Computed values

formula & space group & observed & method & remark & result \\
\hline
sulvanite-type copper niobium sulfide & - & volume 20.80 Å³/atom (294 K, diffraction) & revTPSS & - & volume 20.3 Å³/atom \\
demicheleite-(Br) (bismuth sulfobromide) & #62 & a = 8.155, b = 4.064, c = 9.86 Å (powder X-ray diffraction, on the paper's own axes) & PBE0 & - & lattice constant a 8.244 Å; lattice constant b 4.053 Å; lattice constant c 10.866 Å \\
tetragonal bismuth oxide iodide & - & - & B3LYP & it relaxed far from the starting structure; the highest polar mode's & TO phonon at Γ 474 cm⁻¹ \\
FeB-type LaSi & Pnma & volume 25.16 Å³/atom (diffraction) & HSE06+D3 & - & volume 24.3 Å³/atom \\
Ba(N3)2 & P21/m & a = 5.448, b = 4.399, c = 9.613 Å (single crystal, single-crystal X-ray diffraction, on the paper's own axes) & PBE+D3 & - & lattice constant a 5.473 Å; lattice constant b 4.367 Å; lattice constant c 9.699 Å; cell angle β 99.37 degrees \\
BaV$_{6}$O$_{11}$ & #194 & - & HSE06+D3 & - & spin moment of V 1.51 μB \\
calcite-type iron borate & #167 & - & r2SCAN & with HSE06's ε∞ & highest phonon at Γ with LO-TO splitting 1388 cm⁻¹ \\
ZrSnS3 & Pnma & - & PBE & the highest polar mode's & TO phonon at Γ 319 cm⁻¹ \\
Ti$_{2}$AlC MAX phase & - & bulk modulus 144 GPa (polycrystal, ultrasonic speeds of sound) & LDA & - & bulk modulus 153 GPa \\
BaCuSeF & P4/nmm & band gap 3.0 eV (optical measurement) & BEEF-vdW & - & theoretical band gap 1.50 eV \\
hauerite (MnS2) & Pa-3 & - & LDA & - & magnetic moment 0.33 μB/atom \\
Cu$_{2}$O(SO$_{4}$) (copper oxysulfate) & #12 & volume 11.94 Å³/atom (diffraction) & PBE+D3 & - & volume 12.1 Å³/atom \\
Ag2CrO4 & Pnma & formation enthalpy -731.5 kJ/mol (298 K, Barin's thermochemical tables) & B3LYP & - & formation energy -1.11 eV/atom \\
LiBO$_{2}$ (lithium metaborate) & #14 & volume 9.26 Å³/atom (diffraction) & rev-vdW-DF2 & - & volume 9.3 Å³/atom \\
scheelite-type strontium molybdate & - & longitudinal speed of sound 5.106 km/s (298 K, Hill average from single-crystal elastic constants, ultrasonic pulse), transverse speed of sound 2.83 km/s (298 K, Hill average from single-crystal elastic constants, ultrasonic pulse), Debye temperature 252 K (scheelite, from elastic constants) & MS2 & - & longitudinal speed of sound 5.04 km/s; transverse speed of sound 2.74 km/s; Debye temperature 370 K \\
orthorhombic calcium chloride & #58 & formation enthalpy -796 kJ/mol (CaCl2 type) & vdW-DF3-opt2 & - & formation energy -2.63 eV/atom \\